DFT results

With r²SCAN+SOC, we obtain for Ag$_{4}$Zn$_{2}$Ga (#65) a DOS near E$_{F}$ (about ±0.2 eV) of 0.305 states/eV per atom.
Calculations on Zn$_{4}$AlGa$_{3}$O$_{10}$ (#42) with DFT (r2SCAN) (remark: without LO-TO splitting) yield a maximum zone-center phonon frequency (no LO-TO splitting) of 792 cm^-1.
Calculations on Hf$_{3}$Te$_{2}$ (#139) with optB88-vdW yield a DOS near E$_{F}$ (about ±0.4 eV) of 0.574 states/eV per atom.
Calculations on MgNi$_{2}$O$_{3}$ (#12) with DFT (PBEsol) yield an E$_{form}$ of -1.4 eV per atom.
Calculations on CdO (R3m) (-2% uniaxial strain along [0001]) with PET-OMat-S+D3(BJ) (machine-learned potential) (remark: without LO-TO splitting) yield a maximum zone-center phonon frequency (no LO-TO splitting) of 439 cm^-1. Experimentally, unstrained CdO (rocksalt, Fm-3m) has a highest zone-centre phonon of 262 cm⁻¹ (infrared measurements).
Calculations on Pd$_{7}$Li (#225) (on the lattice of Pd7Ni) with DFT (r2SCAN) yield a theoretical band gap of 0.0 eV.
With WC, we obtain for Cs$_{2}$SrMg$_{2}$S$_{4}$ (#12) an E$_{form}$ of -1.7 eV per atom.
Calculations on Sc$_{4}$RuAg$_{3}$ (#123) with DFT (r2SCAN) yield a phonon resistivity ρ$_{ph}$ perpendicular to c at T = 300 K of 20.57 μΩ·cm, a phonon-limited electrical resistivity ρ$_{c}$ at 300 K of 16.06 μΩ·cm, an electron-phonon coupling constant λ of 0.328 and an average distance an electron travels between collisions at 300 K of 6.425 nm.
Calculations on HfCoNiSi$_{3}$ (#160) (+1% biaxial strain in the (0001) plane) with DFT-LDA yield a DOS near E$_{F}$ (about ±0.2 eV) of 0.371 states/eV per atom, a strain energy per atom of 2.227 meV per atom and a ⟨σ$_{∥}$⟩ (tension positive) of 2.668 GPa.
With DFT (PBEsol), we obtain for LuGaAl2S6 (R3m) a bulk modulus B$_{0}$ of 35 GPa.
With PET-MAD-S 1.6+D3(BJ) (machine-learned potential), we obtain for NbRhSn half-Heusler (remark: without LO-TO splitting) a maximum zone-center phonon frequency (no LO-TO splitting) of 226 cm^-1.
With DFT (PBEsol), we obtain for MgCN$_{2}$ (#166) (-1% biaxial strain in the (0001) plane) a lowest optical phonon frequency at Γ (imaginary shown as negative) of 262.1 cm^-1, a mean clamped-ion dielectric constant of 3.390, a static refractive index n(0) averaged over directions of 1.841 and an optical anisotropy Δn (n$_{e}$ − n$_{o}$) of 0.549.
Calculations on Ga$_{4}$Al$_{2}$AsP$_{5}$ (#8) with GFN1-xTB (tight binding) yield an excess enthalpy over a mechanical mixture of Cmc21 Ga$_{2}$AlP$_{3}$ and Cmc21 Ga$_{2}$AlAs$_{3}$ of -10.97 meV per atom.
With hybrid DFT (HSE06), we obtain for NbNi$_{2}$ (#69) a DOS near E$_{F}$ (about ±0.4 eV) of 0.359 states/eV per atom.
With r²SCAN+rVV10, we obtain for MgSiSb$_{2}$ (#122) an E$_{form}$ of -0.1 eV per atom.
Calculations on CdGa$_{2}$Se$_{4}$ (#111) with DFT (r2SCAN) (remark: without LO-TO splitting) yield a maximum zone-center phonon frequency (no LO-TO splitting) of 268 cm^-1. In experiments on CdGa2Se4 (I-4), the highest zone-centre phonon is 257 cm⁻¹ (single crystal, room-temperature Raman).
Calculations on B20 PtAl (+1.6% biaxial strain in the (111) plane, other dimensions held) with hybrid DFT (HSE06) yield a lowest optical phonon frequency at Γ (imaginary shown as negative) of 85.18 cm^-1.
With DFT-LDA, we obtain for Sn$_{4}$TiS$_{4}$Se$_{6}$ (#156) (at 1 GPa) a volume per atom of 22 Å³/atom.
Calculations on HgPSeS$_{2}$ (#12) (on the lattice of ZnPSeS2) with HSE06+D3 (remark: without LO-TO splitting) yield a maximum zone-center phonon frequency (no LO-TO splitting) of 607 cm^-1.
With DFT (PBEsol), we obtain for Pb$_{4}$MgSe$_{5}$ (#166) (remark: without LO-TO splitting) a maximum zone-center phonon frequency (no LO-TO splitting) of 228 cm^-1.
Calculations on Mg3TiRh4 (P4/mmm) with DFT (PBEsol) yield a lowest optical phonon frequency at Γ (imaginary shown as negative) of 121.2 cm^-1, a phonon resistivity ρ$_{ph}$ perpendicular to c at T = 300 K of 6.619 μΩ·cm, a phonon-limited electrical resistivity ρ$_{c}$ at 300 K of 6.593 μΩ·cm, an electron-phonon coupling constant λ of 0.153 and an average distance an electron travels between collisions at 300 K of 19.95 nm.
Calculations on Pb$_{7}$SnSe$_{8}$ (#123) with DFT (PBEsol) yield a volume per atom of 28 Å³/atom.
With DFT (PBEsol), we obtain for WGe (#198) a lowest optical phonon frequency at Γ (imaginary shown as negative) of 89.42 cm^-1.
Calculations on AgSbF$_{6}$ (#148) with DFT (PBEsol) (remark: doubtful) yield a theoretical minimum direct band gap of 1.577 eV.